Within DFT (PBE), AgNbOH3 (P-1) is found to have a formation energy from the elements of -0.4 eV per atom. cubic TaN was studied in DFT (PBE), where its bulk modulus K equals 330 GPa. Measurements on TaN (P-6m2) find a bulk modulus of 369 GPa (powder, synchrotron XRD in a diamond anvil cell to 41 GPa). h-BN (P63/mmc) (+2.4% uniaxial strain along [11-20]) was studied in GFN1-xTB (tight binding), where its strain energy per atom equals 12.27 meV atom⁻¹ and its applied uniaxial stress (σ > 0 for tension) equals 17.58 GPa. Within DFT (PBE), La2LuAlO6 (R-3) is found to have a unit cell dimension a of 5.717 Å, a unit-cell edge length c of 13.68 Å, a crystal density of 7.409 g/cm³, an average nearest-neighbour interatomic distance of 2.058 Å, a shortest center-to-vertex distance in the Lu coordination polyhedron of 2.175 Å and a longest Lu bond length in the first coordination shell of 2.175 Å. Within DFT-LDA, V2WMoS8 (#187) (-1.5% biaxial strain in the (0001) plane) (remark: doubtful) is found to have a V/N of 16 Å³ per atom. TiMo (#65) (+1% uniaxial strain along [001]) was studied in DFT-LDA, where its longest Ti bond length in the first coordination shell equals 3.122 Å and its mean transverse strain ε_trans equals -0.372 %. MgTaNbO6 (#113) (+3% biaxial strain in the (100) plane) was studied in DFT (PBEsol), where its unit-cell edge length c equals 9.440 Å, its crystal density equals 6.230 g/cm³, its average nearest-neighbour interatomic distance equals 2.005 Å, its shortest center-to-vertex distance in the Mg coordination polyhedron equals 2.088 Å, its longest Mg bond length in the first coordination shell equals 2.166 Å and its lattice strain perpendicular to the (100) planes equals -3.290 %. AsSbO4 (#52) was studied in DFT (PBE) (remark: doubtful), where its hole effective mass mh* harmonically averaged over directions equals 1.655 m0. Within DFT-LDA, rocksalt AgCl is found to have a V/N of 19 Å³ per atom. Experiment gives AgCl (Fm-3m) a volume of 21.33 Å³/atom (diffraction). CaSeO4 (Cmcm) was studied in DFT (PBEsol), where its V/N equals 14 Å³ per atom. GaBP2 (P-4m2) was studied in r2SCAN+rVV10, where its hole effective mass mh* harmonically averaged over directions equals 0.243 m0. Within PBE0, GaB2N2P (P3m1) (on the lattice of AlB2N2P) is found to have a calculated band-gap energy of 2.4 eV.